Computed values

MACE-MPA-0 (machine-learned potential) predicts that tetragonal CsO2 [I4/mmm] (at 6 GPa) (remark: without LO-TO splitting) has a highest zone-center phonon frequency of 1206 cm-1. As measured, CsO2 (I4/mmm) at ambient pressure has a highest zone-centre phonon of 1136 cm⁻¹ (single crystal, Raman). PBEsol gives rhombohedral N$_5$Nb$_2$TaZr$_2$ [R3m] ((0001)-plane biaxial strain: -0.75%) a volume of 11 Å³/atom. MACE-MPA-0 (machine-learned potential) predicts that tetragonal FePd$_3$ [I4/mmm] has a bulk modulus of 170 GPa. Measurements on FePd3 (atomically ordered cubic (Cu3Au type), Pm-3m) find a bulk modulus of 183 GPa (high-pressure powder neutron diffraction). CHGNet 0.3.0 (machine-learned potential) gives orthorhombic ordered Ge$_{0.375}$Si$_{0.625}$ [Amm2] a volume of 22 Å³/atom. PBE predicts that CrPb [P63/mmc] (on the lattice of CrSb) (remark: doubtful) has a density of states within about 0.2 eV of the Fermi level of 1.179 states/eV per atom, a mean Fermi velocity of 2.507 10⁵ m/s and a spin polarisation near the Fermi level of -27.23 %. PBE+D3(BJ) predicts that VPtS4 [P2/m] (at 0.5 GPa) has a density of states within about 0.2 eV of the Fermi level of 0.424 states/eV per atom, a spin polarisation near the Fermi level of 74.59 % and a largest spin moment on one atom of 1.139 μB. PBE+U predicts that monoclinic CdMnSe$_2$ [Pm] has a net magnetic moment of 0.0 μB/atom. PBEsol gives SiGe11 [P3m1] a shear modulus (Hill average) of 47.43 GPa, a Young's modulus (Hill average) of 115.9 GPa, an elastic constant C11 of 138.1 GPa, an elastic constant C12 of 39.78 GPa, an elastic constant C13 of 27.32 GPa and an elastic constant C33 of 159.4 GPa. LDA predicts that MnSnO4 [Cmmm] has a net magnetic moment of 0.5 μB/atom. r2SCAN gives trigonal Al$_2$GaN$_4$Y [P3m1] a theoretical band gap of 2.3 eV. PW91 gives tetragonal BaNbO$_2$S [P4/mmm] a density of states within about 0.2 eV of the Fermi level of 0.266 states/eV per atom. PET-MAD-S 1.6 (machine-learned potential) predicts that Zn4SeO7 [F-43m] (on the lattice of Zn4TeO7) has a bulk modulus of 98 GPa. RPBE predicts that Na2TaNbO6 [P4/mmm] has a bulk modulus of 182 GPa. PET-MAD-S 1.6 (machine-learned potential) gives tetragonal AsCCsY$_2$ [P4mm] ((001)-plane biaxial strain: +0.5%) a volume of 35 Å³/atom. r2SCAN gives Ga2BP3 [Imm2] (at 5 GPa) a hole mass (harmonic mean over directions) of 0.250 m_e. r2SCAN predicts that an atomically thin sheet of tungsten ditelluride (WTe$_2$) (+0.5% in-plane biaxial strain) has a theoretical band gap of 1.1 eV. GFN1-xTB (tight binding) gives orthorhombic ordered W$_{0.25}$Mo$_{0.75}$S$_2$ [Imm2] ((010)-plane biaxial strain: -1%) a theoretical smallest direct gap of 1.669 eV. PBEsol gives tetragonal BaGaLaO$_4$ [I4mm] (+1.5% [001] uniaxial strain) a theoretical band gap of 3.1 eV. SevenNet-l3i5 (machine-learned potential) predicts that orthorhombic Co$_3$Fe$_5$Ni$_2$ [Cmmm] has a bulk modulus of 233 GPa. MS2 gives wurtzite CuI [P63mc] (+2% uniaxial strain along [0001]) a volume of 27 Å³/atom. Measurements on unstrained CuI (P63mc) find a volume of 28.51 Å³/atom (diffraction). PBE gives Ga4ScAlN6 [Cm] (-1.2% uniaxial strain along [001]) an energy relative to the unstrained cell of 1.141 meV/atom and a uniaxial stress, positive in tension of -2.494 GPa. LDA predicts that tetragonal CNNbTa [P4/mmm] ((001)-plane biaxial strain: +2.4%) has a density of states within about 0.2 eV of the Fermi level of 0.421 states/eV per atom and a mean Fermi velocity of 8.462 10⁵ m/s. PBE predicts that CoNiCu [P3m1] (-3% uniaxial strain along [1-100]) has a volume of 11 Å³/atom. PBE+U gives an atomically thin sheet of Cl$_4$HgNi a largest spin moment on one atom of 1.684 μB. LDA gives layered Li$_2$MnO$_3$ [C2/m] (remark: doubtful) a hole mass (harmonic mean over directions) of 3.511 m_e. HSE06@PBE predicts that orthorhombic GeHf$_3$O$_8$ [Pmm2] (P = 3 GPa) has a theoretical band gap of 3.7 eV. GW (G₀W₀@PBE) gives rock-salt lead sulfide ((001)-plane biaxial strain: +0.5%) a theoretical band gap of 0.8 eV. Measurements on unstrained PbS (Fm-3m) find a band gap of 0.4 eV (298 K). PBE+D3(BJ) predicts that rhombohedral AsFMo [R3m] (under uniaxial strain of +2.25% in the [1$\bar{1}$00] direction, other dimensions fixed) (remark: doubtful) has a hole mass (harmonic mean over directions) of 1.702 m_e. PET-MAD-S 1.6 (machine-learned potential) predicts that rhombohedral AlNPSb [R3m] has a bulk modulus of 79 GPa. revPBE gives cubic AlMoRu$_2$ [Fm$\bar{3}$m] (P = 3 GPa) a density of states within about 0.2 eV of the Fermi level of 0.960 states/eV per atom and a mean Fermi velocity of 2.372 10⁵ m/s. PBEsol gives Hf2Nb2TiC5 [I4mm] (at 2 GPa) a volume of 11 Å³/atom. MACE-MPA-0 (machine-learned potential) predicts that trigonal AlAsGa$_2$P$_2$ [P3m1] (remark: without LO-TO splitting) has a highest zone-center phonon frequency of 411 cm-1.